Calculated properties

We ran HSE06+BSE on cubic NaNbO<sub>3</sub> (at a pressure of 2 GPa) and found that its E<sub>b</sub> (lowest direct exciton) is 0.299 eV, its lowest optically allowed excitonic transition energy is 3.549 eV and its index of refraction at 589 nm (excitons included) is 2.487.
We ran DFT (PBEsol) on tetragonal AgInTe<sub>2</sub> [#115] and found that its E − E(I-42d ordering) is 7.868 meV/atom.
We ran HSE06 hybrid DFT on La2Cr2CSi2 [I4/mmm] and found that its formation energy from the elements is -0.20 eV/atom.
We ran LAK on L21-TiNi<sub>2</sub>Al (biaxially strained by +1.6% in the (001) plane) and found that its electronic DOS in a window of about ±0.2 eV centered on the Fermi energy is 0.836 states/eV per atom, its ⟨v<sub>F</sub>⟩ is 2.923 10⁵ m/s, its strain-induced change in total energy is 3.832 meV/atom and its average in-plane stress (tensile positive) is 2.867 GPa.
We ran mBJ on rhombohedral SrLaBiZrO<sub>6</sub> [#146] and found that its median ħω of optical transitions is 8.320 eV.
When cubic Co<sub>2</sub>AgS<sub>4</sub> [#227] (at a pressure of 5 GPa) is calculated with vdW-DF-C09, the electronic DOS in a window of about ±0.4 eV centered on the Fermi energy is 0.527 states/eV per atom.
When Ti3S5Te [P31m] is calculated with r²SCAN+D3(BJ), the bulk modulus K is 36 GPa.
We ran HSE06+D3 on rhombohedral Hf<sub>3</sub>ZrS<sub>8</sub> [#166] (under uniaxial strain of +1.2% in the [1-100] direction) and found that its mean ε<sub>trans</sub> is -0.233 %.
When monoclinic Sc<sub>3</sub>Se<sub>2</sub>S<sub>2</sub> [#12] is calculated with r2SCAN meta-GGA, the shortest Sc–X distance (X in the first shell) is 2.551 angstrom and the longest Sc bond length in the first coordination shell is 2.786 angstrom.
We ran MACE-MPA-0 (machine-learned potential) on tetragonal HgSnBi [#107] and found that its atomic volume is 29.3 A^3/atom.
When M-type GdTaO<sub>4</sub> [#15] is calculated with DFT (PBEsol), the lattice parameter along the a axis is 6.993 angstrom, the unit-cell parameter b is 11.02 angstrom, the unit cell dimension c is 5.067 angstrom, the calculated density is 8.944 g cm⁻³, the mean NN distance is 1.973 angstrom and the interaxial angle β in the conventional cell is 130.1 degrees. In the lab, it shows b = 11.07 Å (on the paper's own axes).
When tetragonal AcInOTe<sub>2</sub> [#129] is calculated with RS-DDH, the theoretical bandgap is 1.02 eV.